Computed values

compound & space group & case & theory & remark & result & experimental value \\
\hline
Ba3Ti2Se6 & I4/mmm & - & HSE06 & doubtful: the run may have ended in a false, metastable or unconverged electronic or spin state & largest spin moment on one atom 0.687 μB & - \\
monoclinic Mg$_2$Sc$_2$MoWO$_8$ & C2/m & uniaxial strain ∥ [010]: -0.75% & r²SCAN & not the ground state & largest spin moment on one atom 1.592 μB; energy relative to the unstrained cell 0.457 meV/atom; uniaxial stress, positive in tension -1.631 GPa & - \\
monoclinic Sr$_2$CrNbO$_6$ & C2/m & - & BEEF-vdW & not the ground state & largest spin moment on one atom 2.673 μB & - \\
trigonal Sr$_2$CoZnO$_2$Se$_2$ & P3m1 & uniaxial strain ∥ [11$\bar{2}$0]: -0.5% & r2SCAN+rVV10 & not the ground state & largest spin moment on one atom 2.329 μB; energy relative to the unstrained cell 0.133 meV/atom; uniaxial stress, positive in tension -0.426 GPa & - \\
rhombohedral NbV$_2$S$_6$ & R$\bar{3}$ & - & HSEsol & - & largest spin moment on one atom 1.437 μB & - \\
cubic iron(II,III) oxide & - & - & r2SCAN+rVV10 & doubtful: the run may have ended in a false, metastable or unconverged electronic or spin state & largest spin moment on one atom 3.959 μB & ordered moment 3.6 μB (single crystal, for Fe, 298 K, B (octahedral) site, possibly 1.2% Ti, room temperature uncertain) \\
tetragonal MoGaO$_4$ & I4$_1$md & - & HSE06 & - & largest spin moment on one atom 0.614 μB & - \\
AgMnAlTe3 & Cm & - & r²SCAN & not the ground state & largest spin moment on one atom 4.509 μB & - \\
NiPtO3 & R-3 & - & PBEsol+SOC & - & largest spin moment on one atom 1.406 μB; largest orbital moment on one atom, in size 0.087 μB & - \\
rhombohedral Li$_2$ReCl$_6$ & R$\bar{3}$ & - & r2SCAN+rVV10 & - & largest spin moment on one atom 2.070 μB & - \\
CuGeF6 & P-1 & -1.5% biaxial strain in the (001) plane, other dimensions held & sX-LDA & - & largest spin moment on one atom 0.914 μB & - \\
wolframite-type NiMoO4 & P2/c & -2.4% uniaxial strain along [100] & PBEsol & not the ground state & largest spin moment on one atom 1.467 μB; energy relative to the unstrained cell 2.826 meV/atom; uniaxial stress, positive in tension -3.660 GPa & unstrained NiMoO4 (C2/m): ordered moment 1.45 μB (for Ni, 1.5 K, neutron powder diffraction) \\
cubic ZrFeIrIn & F$\bar{4}$3m & at the lattice parameters of TiFeIrIn & SCAN & - & largest spin moment on one atom 0.102 μB & - \\
monoclinic CaMnSe$_2$O$_8$ & C2/m & - & HSE06 & - & largest spin moment on one atom 4.416 μB & - \\
orthorhombic MgVO$_3$ & Cmcm & uniaxial strain ∥ [001]: -2% & r2SCAN+SOC & - & largest spin moment on one atom 1.016 μB; largest orbital moment on one atom, in size 0.010 μB & - \\
cubic Cs$_2$KMoCl$_6$ & Fm$\bar{3}$m & - & DD-r2SCANH & - & largest spin moment on one atom 2.351 μB & - \\